Compound & Symmetry & System & Functional & Result & measured \\
\hline
WAs2 & C2/m & neutral As vacancy (8-fold site), 36-atom cell, As-rich & MACE-MPA-0 (machine-learned potential) & E$_{form}$ 1.82 eV & - \\
bcc Fe & - & - & GGA-PBEsol & average volume per atom 10.8 A^3/atom & volume = 11.84 Å³/atom (diffraction) \\